{"compound": "(100)-oriented Sc5SeS5 surface", "space_group": "C2/m", "system": "film 5.5 angstroms in thickness", "method": "r²SCAN", "average nearest-neighbor distance ⟨dNN⟩ [Å]": 2.534, "slab thickness d between the centres of the outermost atoms [Å]": 3.942, "separation of the closest pair of atoms [Å]": 2.411}
{"compound": "ordered PbSe0.375Te0.625", "space_group": "P-4m2", "system": "neutral missing Te atom (site 4 of 4), 32 atoms per supercell, pure elements as reference", "method": "rVV10", "remark": "doubtful: it includes the strain energy of another functional's geometry", "defect formation enthalpy ΔHf [eV]": 1.8}
{"compound": "Ir4Al", "system": "thin (100)-oriented layer, ≈9-Å-thick layer, film plane {310} in the underlying cubic frame, outermost Ir exchanged for Pt", "method": "BEEF-vdW", "N(E) within ~0.2 eV of EF [states/eV per atom]": 0.839}
{"compound": "(100)-oriented YMnPdSi2 surface", "space_group": "I-4m2", "system": "film 4.0 angstroms in thickness", "method": "optB88-vdW", "remark": "doubtful: it includes the strain energy of another functional's geometry", "γ_surf [J/m²]": 1.9}
{"compound": "TiPt4S10", "space_group": "P-3m1", "system": "neutral missing S atom (site 4 of 5), calculated in a cell of 45 atoms", "method": "PBE0", "calculated widest band gap in the vicinity of the Fermi level [eV]": 1.001, "calculated energy separation between the highest filled and lowest empty states [eV]": 1.001}
{"compound": "Ag2HgO4", "space_group": "I41/a", "system": "neutral O vacancy, 28-atom cell", "method": "LDA", "calculated energy separation between the highest filled and lowest empty states [eV]": 0.118}
{"compound": "beta-CeZnPO", "experiment": "a = 4.012, c = 31.21 Å", "method": "GGA-PBEsol", "cell length a [Å]": 3.931, "unit cell dimension c [Å]": 30.46}
{"compound": "FePd4Co3Pt", "space_group": "Cm", "method": "GGA-PBEsol", "cell volume per atom [Å^3/atom]": 13}
{"compound": "(11-20)-oriented ordered Cd0.2Zn0.8Se0.8Te0.2 surface", "space_group": "R3m", "system": "film 8.2 angstroms in thickness", "method": "HISS+SOC", "calculated Eg^dir [eV]": 2.652}
{"compound": "Au5AgGa2", "space_group": "I4/mcm", "system": "Pd on the Ag site, 1 in every 4 substituted", "method": "MACE-MPA-0 (machine-learned potential)", "ΔE_sub [eV]": -0.1}
{"compound": "MgB", "space_group": "R-3m", "system": "(11-20) surface, 9.4 Å film", "method": "vdW-DF3-opt1", "remark": "doubtful: it includes the strain energy of another functional's geometry", "γ_surf [J/m²]": 1.7}
{"compound": "(110)-oriented TaRh2Ga surface", "space_group": "P4/mmm", "system": "film 8.1 angstroms in thickness", "method": "HSE06", "E_vac − EF [eV]": 4.6}